Formula, Symmetry, Case, lab value, Functional, Remark, Maximum zone-center phonon frequency (no LO-TO splitting) [cm^-1]
TaNb3Se2, P4mm, +1.5% biaxial strain in the (001) plane, -, rVV10, without LO-TO splitting, 244
Sn3GeS4, Pm, -, -, LDA, without LO-TO splitting, 293
Ga5PAs3Sb, "R3m, No. 160", +1.5% uniaxial strain along [11-20], -, GGA-PBEsol, without LO-TO splitting, 346
VPd, Pmma, -, -, GGA-PBEsol, without LO-TO splitting, 245
OsGe, P213, -, -, GGA-PBEsol, without LO-TO splitting, 310
Ti4Co3Cu, "Pmmm, No. 47", +4.5% shear strain between [100] and [010], -, PET-OMat-S (machine-learned potential), without LO-TO splitting, 297
BaSr2As2, P-3m1, -, -, GGA-PBEsol, without LO-TO splitting, 156
chalcostibite CuSbS2, -, -0.8% uniaxial strain along [010], "CuSbS2 (orthorhombic chalcostibite, Pnma): highest zone-centre phonon 332 cm⁻¹ (film, Raman spectroscopy)", MACE-MPA-0 (machine-learned potential), without LO-TO splitting, 301
Y2ScInN4, P4/mmm, -1.5% biaxial strain in the (001) plane, -, PET-MAD-S 1.6 (machine-learned potential), without LO-TO splitting, 493
NaScAs2O7, "C2, No. 5", -, -, r²SCAN, without LO-TO splitting, 919
Pb6SSe5, C2/m, -1% biaxial strain in the (100) plane, -, PET-OMat-S (machine-learned potential), without LO-TO splitting, 161
GaTe, "R-3m, No. 166", -0.75% uniaxial strain along [11-20], "unstrained GaTe (monoclinic layered, C2/m): highest zone-centre phonon 283 cm⁻¹ (single crystal, 300 K, micro-Raman)", r2SCAN+D3(BJ), without LO-TO splitting, 291
ZnPdAu6, I4/mmm, on the lattice of CdPdAu6, -, PET-MAD-S 1.6 (machine-learned potential), without LO-TO splitting, 157
VS2, "P6_3/mmc, No. 194", -, "VS2 (P-3m1): highest zone-centre phonon 390 cm⁻¹ (powder, 5 K, far-infrared absorption in a CsI pellet)", r2SCAN+D3(BJ), without LO-TO splitting, 444
chalcopyrite ZnGeAs2, "I-42d, No. 122", -, highest zone-centre phonon 276 cm⁻¹ (room-temperature micro-Raman), r²SCAN, without LO-TO splitting, 272
Ge8SiC, "Imm2, No. 44", -2.4% biaxial strain in the (001) plane, -, r²SCAN, without LO-TO splitting, 530
CdO, I4/m, -, "CdO (rocksalt, Fm-3m): highest zone-centre phonon 262 cm⁻¹ (infrared measurements)", r²SCAN, without LO-TO splitting, 555
CaGeF6, "Fm-3m, No. 225", at 4 GPa, -, SG4, without LO-TO splitting, 688
GdSnN, "P4/nmm, No. 129", at 1 GPa, -, HSEsol, without LO-TO splitting, 545
CoPt2NiSi2, R3m, -, -, SevenNet-0 (machine-learned potential), doubtful: it relaxed to a cell whose proportions differ from the given one's by over 8%; without LO-TO splitting, 349
GaBr2I, "C2/m, No. 12", at 2 GPa, -, r2SCAN+D3(BJ), without LO-TO splitting, 319
Cd5SSe2Te2, "R3m, No. 160", -, -, GGA-PBEsol, without LO-TO splitting, 269
CsRbTeF6, P3, -1% biaxial strain in the (0001) plane, -, GGA-PBEsol, without LO-TO splitting, 506
Ag2GeS2Te, "Cmc2_1, No. 36", +4.5% shear strain between [010] and [001], -, HSE, without LO-TO splitting, 407